Calculated properties

MgPt2Ga (P63/mmc), (11-20) surface, 10.6 Å film
functional: DFT (r2SCAN)
remark: doubtful
density of states within about 0.2 eV of the Fermi energy: 0.407 states/eV per atom

InSiTe3 (P-31m), Fe substituting for In, 1 in 6
functional: rVV10
remark: doubtful
substitution energy E_sub: 1.32 eV

tetragonal Co5Fe8Ni3 (P4mm)
functional: DFT (PBEsol)
ΔEf: 0.02 eV/atom

YAuSi (Pnma), (001) surface, 3.9 Å film
functional: DFT (r2SCAN)
electron work function: 2.73 eV

orthorhombic CdTe(001) surface (Pmmn), 13.8 Å film
functional: PET-OMat-S (machine-learned potential)
specific surface energy: 0.35 J m⁻²

C15 Cr2Ti, substitutional Mo on the Cr site, 1 in 16
functional: DFT (PBEsol)
substitution energy E_sub: 0.34 eV

Ni3Ge4 (C2/m), (001) surface, 4.7 Å film
functional: DFT (PBEsol)
electron work function: 4.59 eV

tetragonal LaMgSn(100) surface (P4/nmm), 18.4 Å film
functional: r2SCAN+SOC
electron work function: 3.42 eV

rhombohedral I2La2Pb (R-3m), two-dimensional crystal, 1 layer
functional: DFT-LDA
ΔEf: -1.30 eV/atom

monoclinic In2Zn4Zr3 (C2/m)
functional: DFT (r2SCAN)
unit-cell parameter a: 10.13 Å
unit-cell edge length b: 4.452 Å
unit-cell parameter c: 8.373 Å
D_calc: 7.563 g/cm³
average distance from each atom to its closest neighbor: 2.658 Å
angle β between the conventional lattice vectors a and c: 117.2 deg

tetragonal AuCaCuGe2(100) surface (I-4m2), 8.5 Å film
functional: DFT (r2SCAN)
calculated E_gap: 0.00 eV

monoclinic Al8As3P2Sb3 (Cm), neutral Al vacancy (site 1 of 8), 32-atom cell
functional: DFT (PBEsol)
calculated widest gap in the density of states around EF: 0.419 eV
calculated gap between the highest occupied and lowest unoccupied levels: 0.000 eV

tetragonal Al2FeIr2PdTi2 (P-4m2), neutral antisite Ti on the Ir sublattice (14-fold site), 32-atom cell, from the pure elements
functional: mBEEF
remark: doubtful: it includes the strain energy of another functional's geometry
formation energy E_f: 1.78 eV

hexagonal NaO(11-20) surface (P6_3/mmc), 9.2 Å film
functional: HISS
electron affinity: 0.92 eV

tetragonal Br4Cl2MnTl2(101) surface (I4/mmm), 11.4 Å film
functional: DFT (r2SCAN)
calculated E_gap: 0.76 eV

tetragonal B2CoIrSr (I-4m2)
functional: DFT (r2SCAN)
ΔEf: -0.47 eV/atom

Ag5InF8 (C2/m), neutral Ag interstitial, 28-atom cell, from the pure elements
functional: r2SCAN+rVV10+SOC
remark: doubtful: it includes the strain energy of another functional's geometry
formation energy E_f: 0.05 eV

rhombohedral Cl6HgMnRb2 (R-3), neutral Cl vacancy, 30-atom cell
functional: DFT (PBEsol)
remark: not the ground state
net spin magnetisation per cell: 14 μ_B
maximum site-projected spin moment: 4.228 μ_B

trigonal Au3Sb2(10-11) surface (P-3m1), 9.5 Å film
functional: hybrid DFT (HSE06)
calculated E_gap: 0.00 eV

tetragonal O3SrTi
functional: DFT (PBEsol)
CBM effective mass: 0.58 mₑ
measured: electron mass = 1.5 m_e (single crystal, quantum oscillations)

α-quartz O2Si (P3_221), substitutional Se on the Si site, 1 in 9
functional: rev-vdW-DF2
calculated widest gap in the density of states around EF: 4.054 eV
calculated gap between the highest occupied and lowest unoccupied levels: 4.054 eV
measured: undoped O2Si (hexagonal, P3121): band gap = 8.9 eV (direct)

monoclinic Ag2AlY3 (C2/m)
functional: DFT (PBEsol)
bulk modulus: 73 GPa

monoclinic CaMg5Se6(010) surface (C2/m), 17.6 Å film
functional: DFT (r2SCAN)
electron affinity: 3.66 eV

ordered Ba0.5Sr0.5Au2, (100)-cut slab, about 7 Å thick ({11-20} on the underlying hexagonal axes), with Ag for the outermost Au
functional: DFT (r2SCAN)
electron work function: 3.23 eV

rhombohedral GaIn2N5Sc2 (R3m), neutral Sc vacancy (site 1 of 2), 30-atom cell, from the pure elements
functional: MACE-MPA-0 (machine-learned potential)
formation energy E_f: 6.07 eV

cubic La4Po3Te (Pm-3m)
functional: PET-MAD-S 1.6 (machine-learned potential)
ΔEf: -1.58 eV/atom

rhombohedral OZr3 (R-3c), substitutional Pb on the Zr site, 1 in 24
functional: r2SCAN+SOC
density of states within about 0.4 eV of the Fermi energy: 0.577 states/eV per atom

monoclinic AsBr2IZn3 (Pm), neutral Zn vacancy (next to 1 As, 1 Br and 2 I), 28-atom cell
functional: HSEsol
calculated widest gap in the density of states around EF: 1.868 eV
calculated gap between the highest occupied and lowest unoccupied levels: 1.868 eV

rhombohedral S9TaTeW4 (R3m), neutral W vacancy (site 2 of 4), 45-atom cell
functional: r2SCAN+rVV10
density of states within about 0.4 eV of the Fermi energy: 0.225 states/eV per atom

triclinic Hg2In3Li3S5Se3 (P1)
functional: DFT (r2SCAN)
CBM effective mass: 0.20 mₑ

NbW3Mo6 (P21/m), (100) surface, 14.9 Å film
functional: rev-vdW-DF2
remark: doubtful: it includes the strain energy of another functional's geometry
specific surface energy: 3.49 J m⁻²

triclinic MoTi5(110) surface (P-1), 7.9 Å film
functional: HSEsol
density of states within about 0.2 eV of the Fermi energy: 0.860 states/eV per atom